PBEsol run on gamma-U finished: N(E) within ~0.2 eV of EF = 3.366 states/eV per atom, average band velocity magnitude at EF = 3.384 10⁵ m/s
PBEsol run on Al4 Fe5 V1 in P4/mmm, #123 (remark: without LO-TO splitting) finished: highest optical phonon frequency at Γ = 391 1/cm
SCAN run on Cd2 S2 Te3 Zn3 in Cm, #8 finished: calculated direct gap Eg,dir = 0.911 eV
PET-OMat-S (machine-learned potential) run on Al1 Ta1 W2 in Fm-3m, #225 finished: E_f = 0.1 eV per atom
rVV10 run on Br3 C2 N1 in P2₁/c, #14, at 1.5 GPa finished: hole conductivity effective mass (directional harmonic mean) = 2.094 mₑ
PBEsol run on beta-cristobalite SiO₂ in I-42d, #122 finished: V/N = 15 Å3/atom; vs measured: SiO2 (P3221): volume = 13.03 Å³/atom (diffraction)
r2SCAN+D3(BJ) run on Hg1 I1 in I4/mmm, #139, at 1 GPa finished: V/N = 34 Å3/atom; vs measured: Hg1 I1 (I4/mmm) at ambient pressure: volume = 35.39 Å³/atom (diffraction)
DD-RSH-CAM run on LiMgFeO3 in Imm2 finished: net spin moment = 0.0 μB per atom